DFT results

HSE06 predicts that KTeO3 (space group Fm-3m, cubic) has a calculated electronic band gap of 0.5 eV.

isotropic Eliashberg theory in PBEsol predicts that La2Ga2I (space group P63/mmc, hexagonal) has a superconducting critical temperature Tc from the isotropic Eliashberg equations of 0.0 K.

r2SCAN predicts that MgIr3Si7 (space group R-3c, rhombohedral) has a solar absorption efficiency of a flat surface of 57 %, a localised surface plasmon Q factor (−ε1/ε2) for 350 nm light of 0.00, a reflectivity R(λ = 350 nm) of 47 %, a visible light transmittance of a film 10 nm thick of 29 %, a polarization-dependent reflectance difference (350 nm) of 8 points and an intermediate-to-maximum principal plasma frequency ratio of 0.99.

PBEsol, with HSE06's band energies predicts that W2B2Se5S (space group P3m1, trigonal) (carriers: holes) has a density of states effective mass m*d of holes from HSE06 bands of 0.86 m_e.

r2SCAN with spin-orbit coupling predicts that ZrPo3Cl6 (space group P2) has a valence-band-edge spin splitting calculated with r²SCAN of 359 meV, a r2SCAN-calculated Rashba SOC parameter α of the VB edge of 2.02 eV Å, a r2SCAN share of the spin texture along one axis near the VBM of 99 %, an overall single-axis fraction of the VBM spin texture (r2SCAN) of 98 % and a CB-edge spin splitting Δc from r2SCAN of 187 meV.

r2SCAN, with a core hole predicts that Pt2ScTe6 (space group P-3m1, trigonal) (element: Te) has a mean Te 3d5/2 core-level binding energy from core-hole calculations of 572.44 eV and a maximum Te 3d5/2 BE difference between sites of 1.39 eV.

PBEsol gives LaSbSe (space group I4/mmm, tetragonal) a formation energy from the elements of -1.5 eV atom⁻¹.

As measured, BaBi2Nb2O9 (I4/mmm) has a band gap of 3.2 eV (powder, UV-visible absorption). HSE06 predicts that BaBi2Nb2O9 (space group I4/mmm, tetragonal) has a calculated electronic band gap of 2.8 eV.

In experiments on Ca2SiO4 (monoclinic, P21/c), the formation enthalpy is -2308 kJ/mol. r2SCAN gives Ca2SiO4 (space group Pna21) a formation energy from the elements of -3.3 eV atom⁻¹.

derived from HSE06 and from r2SCAN's bands fitted to HSE06's (with spin-orbit coupling) gives InTiTaO6 (space group Pc, monoclinic) (temperature: 300, bands: hse06, carriers: holes, doping: 19) a calculated Eg^SOC of 4.15 eV.

r2SCAN+rVV10 predicts that IrTaTe4 (space group P21/m, monoclinic) has a formation energy from the elements of -0.4 eV atom⁻¹.

DD-r2SCANH gives CaAl2SiO6 (space group P21/c, monoclinic) an excess of the smallest direct bandgap over the fundamental bandgap at the DD-r2SCANH level of 0.00 eV.

r2SCAN+rVV10 gives orthorhombic GeSe an εs of 19.

r2SCAN gives CsLiWO4 (space group I-4) an optical dielectric constant of 2.46, a lowest optical phonon frequency at Γ of 42 cm^-1 and a maximum phonon frequency ω_max at Γ (with NAC) of 974 cm^-1.

r2SCAN predicts that YRuGa3 (space group Pm-3m, cubic) has a mass density of 7.63 g/cm³, an E_hull (compound itself excluded from the hull) of 12 meV per atom, a cohesive energy per atom of 4.42 eV atom⁻¹ and a density of states at the Fermi energy of 0.33 per eV per atom.

In the lab, TiO2 (P42/mnm) shows a size of the birefringence of 0.287 (rutile, visible) and a refractive index of 2.7 (rutile, in air). r2SCAN with independent particles and G0W0's gap, at long wavelengths gives rutile TiO2 (space group P42/mnm, tetragonal) an independent-particle birefringence Δn in the long-wavelength limit of 0.185 and a n(0) (IPA) of 2.45.

r2SCAN+rVV10 gives Nb2WSe4Br2 (space group Cm, monoclinic) a mass density of 7.13 g/cm³ and a cohesive energy per atom of 4.87 eV atom⁻¹.

r2SCAN predicts that NaCl-type AgI (temperature: 300, carriers: holes, doping: 19) has a high-frequency dielectric constant used as input to AMSET of 6.6.

linear response in PBEsol predicts that Hf2BBi (space group P63/mmc, hexagonal) has a total EPC strength of 0.41.

a learned potential, quasi-harmonic to first order, on a structure that the potential relaxed and DFT didn't predicts that LuCd2 (space group P6/mmm, hexagonal) has a direction-averaged linear CTE at 300 K (MLIP) of 16.8 ×10⁻⁶ K⁻¹, a MLIP-predicted mode-averaged Gruneisen parameter at T = 300 K of 1.88, a thermal pressure coefficient at 300 K from a machine-learning potential of 3.35 MPa/K, an αa(300 K) from a machine-learned interatomic potential of 9.0 ×10⁻⁶ K⁻¹, a linear thermal expansivity parallel to b at T = 300 K (machine-learned force field) of 9.0 ×10⁻⁶ K⁻¹ and a thermal expansion coefficient along the c axis at 300 K from a machine-learned potential of 32.4 ×10⁻⁶ K⁻¹.

DD-r2SCANH with spin-orbit coupling gives Ba2NI (space group R-3m, rhombohedral) an excess of the smallest direct bandgap over the fundamental bandgap at the DD-r2SCANH level of 0.00 eV.

rev-vdW-DF2 predicts that InGa3Se2S2 (space group P3m1, trigonal) has a formation energy from the elements of -0.6 eV atom⁻¹.

r2SCAN+rVV10 predicts that β-Al2TiO5 (remark: with a line 100% as strong at 188 cm⁻¹) has a position of the strongest Raman peak between 120 and 400 cm⁻¹ of 321 cm^-1.

In the lab, MoO3 (molybdite, orthorhombic, Pnma) shows a density of 4.692 g/cm³ (294 K). In the lab, MoO3 (rhombic, Pnma) shows a cohesive energy of 5.5367 eV per atom (0 K). r2SCAN predicts that MoO3 (space group R3c, rhombohedral) has a mass density of 4.44 g/cm³, an E_hull (compound itself excluded from the hull) of 14 meV per atom and a cohesive energy per atom of 5.59 eV atom⁻¹.

PBEsol, quasi-harmonic to first order gives La2Yb2Sb3 (space group I-4, tetragonal) a linear thermal expansivity α averaged from 300 K to 1000 K using the PBEsol functional of 13.6 ×10⁻⁶ K⁻¹, an orientationally averaged linear TEC α at T = 300 K (GGA-PBEsol) of 13.3 ×10⁻⁶ K⁻¹, a thermodynamic Gruneisen parameter γth from PBEsol at T = 300 K of 1.48 and a PBEsol thermal pressure coefficient at 300 K of 2.08 MPa/K.

r2SCAN gives HfZrSe3 (space group C2/m, monoclinic) an atomic volume of 23 Å³ per atom.

anisotropic Eliashberg theory in r2SCAN gives Ba3SrPb3Si (space group Imm2, orthorhombic) an anisotropic Eliashberg Tc (r2SCAN) of 0.0 K.

r2SCAN predicts that AuAlS2 (space group R-3m, rhombohedral) has a mass density of 6.17 g/cm³, an E_hull (compound itself excluded from the hull) of -38 meV per atom and a cohesive energy per atom of 4.09 eV atom⁻¹.

r2SCAN gives wurtzite MnO an electron DOS mass of 0.38 m_e, a m*e along the lightest axis of 0.39 m_e, a maximum directional electron effective mass of 0.39 m_e, an energy of the next band above the CBM at the same k-point, relative to the CBM of 2.41 eV, a valence-band DOS effective mass of 14.98 m_e and a smallest principal effective mass of holes of 2.41 m_e.

r2SCAN predicts that AgP6I (space group P-1, triclinic) has a mass density of 3.28 g/cm³ and a cohesive energy per atom of 3.12 eV atom⁻¹.

r2SCAN predicts that cherepanovite (RhAs) has a solar absorption efficiency of a flat surface of 48 %, a localised surface plasmon Q factor (−ε1/ε2) for 800 nm light of 0.00, a reflectivity R(λ = 800 nm) of 47 % and a visible light transmittance of a film 10 nm thick of 21 %.

Measurements on ZnAl2O4 (Fd-3m) find a volume of 9.44 Å³/atom (diffraction). HSE06 gives ZnAl2O4 spinel (space group Fd-3m) an atomic volume of 9 Å³ per atom.